compound; symmetry; system; functional; calculated minimum vertical band gap [eV]; measured
GeSiN2O; P2_1, No. 4; ε_biax = +2.25% in the (100) plane, all other strains zero; GGA-PBEsol; 3.123; -
Ge2N2O; Cmc2_1, No. 36; -; DFT-LDA; 2.898; -
Al2SeS; R3m; -; HSE06@PBE; 3.239; -
AlGa3N4; Cm; +3% shear strain between [001] and [010]; GLLB-SC; 4.029; AlGa3N4 (alloy, P63mc): band gap 3.95 eV (film, 106 nm, 300 K, spectroscopic ellipsometry)